Calculated properties

compound & symmetry & theory & remark & mean atomic volume [Å3/atom] & experimental value \\
\hline
Zn2MoO4(TeO3) & P21 & HSE06+D3 & D3 may have made this false & 13.8 & volume = 14.14 Å³/atom (293 K, diffraction) \\